DFT results

At the PBE+D3(BJ) level, monoclinic LiBi8InTe14 (#10) (uniaxially strained by -1.5% along [010]) shows an a of 7.558 angstrom, a lattice parameter b of 4.310 angstrom, a c of 23.62 angstrom, a calculated density of 7.727 g/cm^3, a mean nearest-neighbor separation of 3.037 angstrom and a d_min(Bi–first shell) of 3.010 angstrom. According to LDA, CsCl-type RuSi (Pm-3m) has an average volume per atom of 12.2 Å^3/atom. According to GGA-PBE, trigonal ordered CdSe0.5Te0.5 (#156) (remark: without LO-TO splitting) has a maximum zone-center phonon frequency (no LO-TO splitting) of 163 cm-1. According to GGA-PBE, In2GaAs3 (Imm2) (+2% biaxial strain in the (001) plane, other dimensions held) has a lowest zone-center optical phonon frequency (negative if imaginary) of 54.76 cm-1. At the PET-OMat-S (machine-learned potential) level, orthorhombic ordered Ta0.5Nb0.5Mo (#47) shows a lowest zone-center optical phonon frequency (negative if imaginary) of 146.8 cm-1. At the rev-vdW-DF2 level, Sb4PI (P4mm) shows an average volume per atom of 30.1 Å^3/atom. At the GGA-PBE level, NaLaTi2O6 (P4/mmm) (at 12 GPa) shows an elastic constant C33 of 391.8 GPa and an elastic constant C44 of 84.50 GPa. At the HSE06@PBE level, monoclinic GaNbO4 (#12) shows a calculated minimum direct band gap of 5.853 eV. According to GGA-PBEsol, tetragonal FePt2Ni (#123) (uniaxially strained by +1% along [001]) has a calculated E_gap of 0.00 eV. According to PBE+U, ilmenite (TiFeO3) has a maximum site-projected spin moment of 3.740 Bohr magnetons. When it is measured, the ordered moment is 4 μB (ilmenite, for Fe). At the LDA level, rhombohedral BaHfN2 (#160) (-2.4% (0001) biaxial strain) shows a calculated E_gap of 1.65 eV. In the lab, unstrained BaHfN2 (P4/nmm) shows a band gap of 2.17 eV (polycrystal, optical absorption edge). At the GGA-PBE level, tetragonal NaNbO3 (#127) (-1% (110) biaxial strain) (remark: doubtful) shows a harmonic mean of the directional hole effective masses of 1.672 m₀.